We ran SCAN on ZrIn$_{2}$Ga (I4/mmm) and found that its electronic density of states near the Fermi level (within about 0.2 eV) is 0.284 states/eV per atom and its average v$_{F}$ is 7.726 10⁵ m/s.

When Cs$_{2}$RbLaF$_{6}$ (Fm$\bar{3}$m) is calculated with BLYP, the theoretical minimum vertical band gap is 5.742 eV.

When GeBr$_{2}$ (P$\bar{3}$m1) is calculated with rev-vdW-DF2, the Voigt–Reuss–Hill shear modulus is 9.92 GPa, the E$_{Hill}$ is 25.28 GPa, the elastic constant C$_{11}$ is 44.14 GPa, the elastic constant C$_{12}$ is 12.66 GPa and the elastic constant C$_{13}$ is 9.98 GPa.

We ran vdW-DF-cx on CuFeO$_{2}$ (C2/m) and found that its V/N is 11.0 Å3/atom. Measurements on CuFeO2 (R-3m) find a volume of 11.41 Å³/atom (diffraction).

We ran N12 on Na$_{2}$InH$_{5}$ (P4/mmm) (remark: doubtful: the cell is unstable against strain in DFT) and found that its elastic constant C$_{11}$ is 36.41 GPa, its elastic constant C$_{12}$ is 0.77 GPa, its elastic constant C$_{13}$ is 9.06 GPa, its elastic constant C$_{33}$ is 77.42 GPa and its elastic constant C$_{44}$ is -7.09 GPa.

When Ti3Co2Au3 (P-62m) (at 4 GPa) is calculated with DFT (r2SCAN), the cell parameter a is 6.794 Å, the unit-cell edge length c is 2.924 Å, the D$_{calc}$ is 12.11 g/cm³, the average nearest-neighbor distance ⟨d$_{NN}$⟩ is 2.561 Å, the minimum first-shell coordination distance d$_{min}$ of Co is 2.507 Å and the maximum distance from Co to its first-shell neighbors is 2.924 Å.

When AlSb2GaN4 (I-4) is calculated with DFT-PBEsol, the electronic density of states near the Fermi level (within about 0.2 eV) is 0.300 states/eV per atom.

We ran GAM on Cd$_{2}$HgS$_{3}$ (Imm2) and found that its Debye characteristic temperature from elastic data is 199.2 K.

We ran DFT (r2SCAN) on ordered GaSb$_{0.5}$As$_{0.5}$ (Cm) (Cm chemical order, 54% hetero-pairs) and found that its V/N is 25.7 Å3/atom.

When CuSnBi (R$\bar{3}$m) is calculated with DFT (LDA), the V/N is 23.3 Å3/atom.

We ran DFT (r2SCAN) on LaCuO3 (R-3c) (-2% uniaxial strain along [0001]) and found that its cell parameter a is 5.530 Å, its unit-cell edge length c is 12.91 Å, its D$_{calc}$ is 7.301 g/cm³, its average nearest-neighbor distance ⟨d$_{NN}$⟩ is 2.052 Å, its minimum first-shell coordination distance d$_{min}$ of La is 2.471 Å and its maximum distance from La to its first-shell neighbors is 2.695 Å. As measured, unstrained LaCuO3 (trigonal, R-3c) has a = 5.499, c = 13.217 Å.

We ran r2SCAN-L on BaWSe$_{3}$ (Pm$\bar{3}$m) and found that its V/N is 25.6 Å3/atom.

When CsRbPb$_{2}$Br$_{6}$ (P4/mmm) is calculated with DFT-PBEsol, the frequency of the lowest Γ-point optical mode (negative values denote imaginary frequencies) is -33.21 cm-1.

We ran PET-OMat-S (machine-learned potential) on Y$_{2}$Mn$_{3}$RuSi$_{4}$ (P$\bar{4}$m2) and found that its frequency of the lowest Γ-point optical mode (negative values denote imaginary frequencies) is 111.5 cm-1.

We ran DFT (r2SCAN) on SnMgO$_{2}$ (P2$_{1}$/m) and found that its direction-averaged hole mass m$_{h}$ (harmonic mean) is 1.310 m_0.

We ran MACE-MPA-0 (machine-learned potential) on In$_{3}$GaP$_{3}$Sb (Amm2) (remark: without LO-TO splitting) and found that its top zone-centre optical mode is 316 cm-1.